{"compound": "calcite-type AlBO3", "space_group": "R-3c", "method": "the RPA on the bulk modulus (on r2SCAN's orbitals)", "bulk modulus by the RPA [GPa]": 220, "experimental value": "bulk modulus = 207.2 GPa (synchrotron powder XRD in a diamond anvil cell at room temperature)"}
{"compound": "Ti₄CN₃", "space_group": "R-3m, no. 166", "method": "the RPA on the bulk modulus (on r2SCAN's orbitals)", "bulk modulus by the RPA [GPa]": 279}
{"compound": "HfWSi", "space_group": "Pnma", "method": "the RPA on the bulk modulus (on r2SCAN's orbitals)", "bulk modulus by the RPA [GPa]": 209}
{"compound": "Ti3GaO", "space_group": "Cmcm", "method": "the RPA on the bulk modulus (on r2SCAN's orbitals)", "bulk modulus by the RPA [GPa]": 157}
{"compound": "YNiSn", "space_group": "P-62m, no. 189", "method": "the RPA on the bulk modulus (on r2SCAN's orbitals)", "bulk modulus by the RPA [GPa]": 106}
{"compound": "AlHf3N2", "space_group": "P63/mmc", "method": "the RPA on the bulk modulus (on r2SCAN's orbitals)", "bulk modulus by the RPA [GPa]": 194}
{"compound": "Ga₂Se₂S", "space_group": "Imm2, no. 44", "method": "the RPA on the bulk modulus (on r2SCAN's orbitals)", "bulk modulus by the RPA [GPa]": 38}
{"compound": "Bi₂Mg₄O₉", "space_group": "P-3c1, no. 165", "method": "the RPA on the bulk modulus (on r2SCAN's orbitals)", "bulk modulus by the RPA [GPa]": 138.7}